## TiSe<sub>2</sub>O<sub>6</sub> [P2<sub>1</sub>/c, monoclinic]
B3LYP results
theoretical band gap: 4.32 eV

## ordered Sn<sub>0.5</sub>Ge<sub>0.5</sub>N(010) surface [Ima2, orthorhombic], 3.8 Å thick layer
r2SCAN meta-GGA results
theoretical band gap: 1.14 eV

## ZrSn<sub>3</sub>Se<sub>8</sub> [P-3m1, trigonal], 2D slab, 1 monolayer
DFT-LDA results
theoretical band gap: 0.15 eV

## CsCaBr<sub>3</sub> [P6<sub>3</sub>/mmc, hexagonal]
PBE0@PBE results
theoretical band gap: 6.39 eV

## ordered AlSb<sub>0.25</sub>As<sub>0.5</sub>P<sub>0.25</sub> [P-42m, tetragonal]
GW (G₀W₀@PBE) results
theoretical band gap: 1.16 eV

## LiNbN2 [R-3m]
HSE06@PBE results
theoretical band gap: 1.97 eV

## ordered Cd<sub>0.5</sub>Zn<sub>0.5</sub>Se(010) surface [Cm, monoclinic], 4.1 Å thick layer
DFT (PBEsol) results
theoretical band gap: 2.39 eV
measured: bulk Cd0.5Zn0.5Se (alloy, F-43m): band gap = 2.1 eV (experimental value quoted from Adachi's 2009 compilation)

## zinc-blende CdTe [F-43m], (110) surface, 7.0 Å film
DFT (PBE) results
theoretical band gap: 1.47 eV
measured: bulk CdTe (cubic, F-43m): band gap = 1.45 eV

## Mg3Ag5 [C222]
DFT (PBEsol) results
theoretical band gap: 0.00 eV

## LaYAl<sub>2</sub>O<sub>6</sub> [I-42m, tetragonal]
WC results
theoretical band gap: 3.62 eV

## ordered Hf<sub>0.5</sub>Zr<sub>0.5</sub>O<sub>2</sub> [Cmmm, orthorhombic]
DFT-LDA results
theoretical band gap: 3.52 eV

## ordered Si<sub>0.5</sub>Ge<sub>0.25</sub>Sn<sub>0.25</sub> [R3m, rhombohedral]
DFT (PBEsol) results
theoretical band gap: 0.00 eV

## SnSSe [P2<sub>1</sub>/m, monoclinic], 2D slab, 1 monolayer
HSE06@PBE results
theoretical band gap: 1.61 eV
measured: SnSSe (alloy, P-3m1): band gap = 1.59 eV (nanostructure, diffuse reflectance)

## spinel CdAl<sub>2</sub>O<sub>4</sub>
SCAN results
theoretical band gap: 3.34 eV

## W2MoTaN4 [P3m1], (11-20) surface, 7.2 Å film
DFT (PBEsol) results
theoretical band gap: 0.00 eV

## NaCl-type LiH
GW (G₀W₀@PBE) results
theoretical band gap: 4.78 eV

## ordered W<sub>0.5</sub>Mo<sub>0.5</sub>Si<sub>2</sub> [C2/m, monoclinic]
DFT (PBEsol) results
theoretical band gap: 0.00 eV

## MgGeP<sub>2</sub> [Pna2<sub>1</sub>, orthorhombic]
HSE06 hybrid DFT results
theoretical band gap: 2.17 eV
measured: MgGeP2 (sphalerite, F-43m): band gap = 2.0 eV

## AlGaSb2 [P-4m2]
PBE0 results
theoretical band gap: 1.78 eV

## Na<sub>4</sub>OBr<sub>2</sub>(001) surface [I4/mmm, tetragonal], 21.8 Å thick layer
HSE06@PBE results
theoretical band gap: 3.77 eV

## YIn<sub>2</sub>N<sub>3</sub>(010) surface [Immm, orthorhombic], 9.6 Å thick layer
PBE0@PBE results
theoretical band gap: 1.96 eV

## 1T-RhTe<sub>2</sub>(10-10) surface, 13.5 Å thick layer
DFT (PBEsol) results
theoretical band gap: 0.00 eV
measured: bulk RhTe2 (pyrite type, Pa-3): band gap = 0 eV (a metal, no gap)

## ZnGeCl<sub>6</sub> [C2, monoclinic]
PBEsol+D3 results
theoretical band gap: 2.40 eV

## Zn2AsBr [R3m]
HSE06 hybrid DFT results
theoretical band gap: 0.28 eV

## TaW [Cmmm], (010) surface, 11.5 Å film
r2SCAN meta-GGA results
theoretical band gap: 0.00 eV

## Ga<sub>2</sub>AlP<sub>3</sub>(11-20) surface [P3m1, trigonal], 3.8 Å thick layer
HSE06@PBE results
theoretical band gap: 2.72 eV

## GaNbS<sub>2</sub>Se<sub>2</sub> [Pm, monoclinic], 2D slab, 1 monolayer
HSE06 hybrid DFT results
theoretical band gap: 0.00 eV

## Fe3WCo2Ni2 [Cmm2]
DFT (PBEsol) results
theoretical band gap: 0.00 eV

## ordered Sc<sub>0.6</sub>In<sub>0.4</sub>N [Immm, orthorhombic]
DFT (PBE) results
theoretical band gap: 1.02 eV

## Na2GeTeO6 [R3]
B3LYP results
theoretical band gap: 4.87 eV

## ordered Sc<sub>0.5</sub>Al<sub>0.5</sub>N, (11-20)-oriented slab, ~9 Å slab cut parallel to the {110} planes of the cubic parent structure
HSE06 hybrid DFT results
theoretical band gap: 2.18 eV

## CdMnTe<sub>2</sub>(11-20) surface [P3m1, trigonal], 4.5 Å thick layer
HSE06 hybrid DFT results
remark: not the ground state
theoretical band gap: 2.54 eV
measured: bulk CdMnTe2 (alloy, F-43m): band gap = 2.1 eV (293 K, optical absorption edge)